Simulation summary

IrSn4 [Ccce] (-1% uniaxial strain along [001]) was studied in r2SCAN, where its average volume per atom equals 23.1 A^3/atom. Experiment gives unstrained IrSn4 (I41/acd) a volume of 22.66 Å³/atom (diffraction).
Within LDA, Au1 F5 Mg1 [P-1, triclinic] (remark: doubtful: it includes the strain energy of another functional's geometry) is found to have an E_form of -2.20 eV/atom.